| Formula | Symmetry | Case | measured | Method | Remark | Result |
|---|---|---|---|---|---|---|
| monoclinic CdMgZnSSe2 | Cc, #9 | +0.75% uniaxial strain along [010] | - | r2SCAN | without LO-TO splitting | highest zone-center phonon frequency 337 cm⁻¹ |
| B2PSb | C2/m | - | - | PBEsol | - | lowest optical phonon at the zone centre (negative if imaginary) -105.8 cm⁻¹ |
| rhombohedral CdZn4Se2Te3 | R3m, #160 | +1% uniaxial strain along [1-100] | - | PET-OMat-S (machine-learned potential) | - | lowest optical phonon at the zone centre (negative if imaginary) 26.95 cm⁻¹ |
| orthorhombic Sn3SiO8 | Immm, #71 | - | - | PBEsol | - | bulk modulus 205 GPa |
| trigonal GeSi6C | P3m1, #156 | +0.5% biaxial strain in the (0001) plane | - | PBEsol | - | density of states within about 0.2 eV of the Fermi level 0.109 states/eV per atom; energy relative to the unstrained cell 0.581 meV/atom; mean in-plane stress, positive in tension 1.014 GPa |
| CsRbSn2O3 | R-3m | -1.6% biaxial strain in the (10-10) plane | - | r2SCAN | - | energy relative to the unstrained cell 2.388 meV/atom; mean in-plane stress, positive in tension -0.980 GPa |
| tetragonal Nb2Co | I4/mcm, #140 | - | - | WC | - | density of states within about 0.2 eV of the Fermi level 0.921 states/eV per atom |
| 4H(a)-TaSe2 | - | - | TaSe2 (P63/mmc): band gap = 0 eV (a metal, no gap) | HSE06+D3(BJ) | - | theoretical band gap 0.00 eV |
| monoclinic NbAl | P21/m, #11 | on the lattice of VAl | - | r2SCAN | - | mean distance to the nearest neighbour 2.612 Å; mean distance from the Nb site to its 12 nearest neighbours 2.730 Å |
| orthorhombic Zr3Ga5 | Pmmm, #47 | on the lattice of Ti3Ga5 | - | HSE12 | - | density of states within about 0.2 eV of the Fermi level 0.288 states/eV per atom |
| orthorhombic Ti4Ru3Ag | Pmmm, #47 | - | - | r2SCAN | - | resistivity at 300 K 25.8 μΩ cm |
| tetragonal ZrHfIr6 | P4/mmm, #123 | - | - | HSE06 | - | theoretical band gap 0.00 eV |